Calculated properties

Crystal	Space group	System	Theory	Remark	Result	experiment
LuNi2Si2	I4/mmm	-	optB88-vdW	-	atomic volume 15 Å³ per atom	-
Si5C4Ge	R3m	-	PET-OMat-S (machine-learned potential)	without LO-TO splitting	ω_max(Γ) 864 cm⁻¹	-
Sr6PbSnO2	P4/mmm	+2% uniaxial strain along [100]	DFT-LDA	-	unit-cell edge length c 10.05 Å; ρ_calc 5.645 g cm⁻³; average distance from each atom to its closest neighbor 2.732 Å; shortest O nearest-neighbour distance 2.508 Å; longest O–neighbour distance in the first coordination sphere 2.573 Å; mean lateral strain ε_lat -0.379 %	-
NaFeSn	P63/mmc	-	SevenNet-0 (machine-learned potential)	not the ground state	Voigt–Reuss–Hill shear modulus 19.54 GPa; Hill Young's modulus E_H 50.97 GPa; elastic stiffness c11 89.45 GPa; elastic stiffness c12 27.63 GPa; elastic stiffness c13 26.49 GPa; elastic stiffness c33 58.96 GPa	-
CuNi2O3	C2/m	-	HSE	doubtful	max. atomic spin moment m_s 1.648 μ_B	-
Co3GeSi2	Cmmm	biaxially strained by +1% in the (010) plane	PET-OMat-S (machine-learned potential)	-	strain energy 1.355 meV atom⁻¹; average in-plane normal stress (+ tensile, − compressive) 1.848 GPa	-
tin telluride (SnTe)	-	atomically thin sheet, in-plane uniaxial ε = +1.5%, ⊥ shortest lattice translation	GGA-PBEsol	doubtful: the k-points may have missed a band edge, or a crossing of bands	electron affinity χ 3.5 eV	-
Al4Sb3As	P3m1	-	GGA-PBE	-	formation energy from the elements -0.2 eV atom⁻¹	-
Fe9Pt2Pd	P4/mmm	-	EAM (force field)	-	elastic stiffness c44 85.46 GPa	-
Nb4V2C3N3	P3m1	biaxially strained by +3% in the (11-20) plane	PET-OMat-S (machine-learned potential)	-	atomic volume 11 Å³ per atom	-
Ga2AlAsSb2	P3m1	-	r²SCAN	doubtful	Voigt–Reuss–Hill shear modulus 33.93 GPa; Hill Young's modulus E_H 85.19 GPa; elastic stiffness c11 105.4 GPa; elastic stiffness c12 38.20 GPa; elastic stiffness c13 28.51 GPa; elastic stiffness c33 121.3 GPa	-
CdZnO2	P-6m2	-	GGA-PBEsol	-	atomic volume 14 Å³ per atom	-
AuGa2	Fm-3m	-	GGA-PBEsol	-	density of states within about 0.2 eV of the Fermi energy 0.307 states/eV per atom; average Fermi velocity 11.19 10⁵ m/s; melting point 693.0 K	melting point 765 K
NaLi5As2	P3m1	-	DFT-LDA	-	formation energy from the elements -0.7 eV atom⁻¹	-
Ge2InSbTe5	P3m1	uniaxial [1-100] strain of +0.8%	rev-vdW-DF2	-	atomic volume 31 Å³ per atom	-
ZnSn3O4	Pmm2	-	PBE+D3(BJ)	-	atomic volume 17 Å³ per atom	-
tetragonal molybdenum dioxide	-	initial structure: rutile	GGA-PBEsol	doubtful: the cell isn't fully relaxed	atomic volume 11 Å³ per atom	volume 11.02 Å³/atom (diffraction)
Ca2TiMnO6	Fm-3m	-	GGA-PBEsol	not the ground state	ρ_calc 4.312 g cm⁻³; average distance from each atom to its closest neighbor 2.025 Å; lattice parameter along the a axis 7.546 Å; mean distance d_avg of the 12 nearest atoms from the Ca site 2.668 Å	-
BN	Fmm2	-	rev-vdW-DF2	-	atomic volume 9 Å³ per atom	BN (F-43m): volume 5.91 Å³/atom (diffraction)
RbAu3Se2	P-3m1	biaxially strained by +2.4% in the (0001) plane	GLLB-SC	-	harmonic mean of the directional hole effective masses 0.568 m0	-
AgHF2	R-3m	-	GGA-PBE	-	Voigt–Reuss–Hill shear modulus 4.98 GPa; Hill Young's modulus E_H 14.29 GPa; elastic stiffness c11 41.21 GPa; elastic stiffness c12 30.74 GPa; elastic stiffness c13 34.63 GPa	-
Ba2TiVO6	P4/mmm	+3% strain along [001], no Poisson relaxation	r²SCAN	-	average distance from each atom to its closest neighbor 2.155 Å; shortest V nearest-neighbour distance 1.980 Å; longest V–neighbour distance in the first coordination sphere 2.037 Å	-
Al2PSb	R3m	-1% biaxial strain in the (10-10) plane	GGA-PBEsol	-	lowest optical-branch frequency at the BZ center (negative for an imaginary mode) 65.23 cm⁻¹	-
PbSbAsO6	P312	biaxially strained by +1% in the (0001) plane	GGA-PBE	-	atomic volume 14 Å³ per atom	-
Li2TaNbO6	R3	biaxially strained by +1% in the (0001) plane	GGA-PBEsol	-	lattice parameter along the a axis 5.189 Å; unit-cell edge length c 13.71 Å; ρ_calc 5.978 g cm⁻³; average distance from each atom to its closest neighbor 1.940 Å; shortest Ta nearest-neighbour distance 1.911 Å; longest Ta–neighbour distance in the first coordination sphere 2.082 Å	-
ScAlN2	R3m	-	WC	-	electron effective mass m* 1.76 m0	-
Na6Cl5Br	Cmmm	biaxially strained by -1.5% in the (010) plane, cell otherwise fixed	GGA-PBE	-	strain energy 2.718 meV atom⁻¹; average in-plane normal stress (+ tensile, − compressive) -0.980 GPa	-
wurtzite aluminum nitride	-	fixed GaN cell	r2SCAN+D3(BJ)	-	calculated minimum direct band gap 4.226 eV	unstrained AlN (P63mc): band gap 6.02 eV (298 K, direct)
SiSn	Imm2	-	GFN1-xTB (tight binding)	-	atomic volume 29 Å³ per atom	-
Si5Ge4Sn	R3m	biaxially strained by -1.6% in the (0001) plane	rev-vdW-DF2	-	density of states within about 0.2 eV of the Fermi energy 0.098 states/eV per atom	-
PbMg2SeTe2	Imm2	uniaxial [010] strain of -1%	GGA-PBEsol	doubtful	electron effective mass m* 0.52 m0	-
GeInSbSe4	-	sheet	DFT-LDA	doubtful	electron affinity χ 5.4 eV	-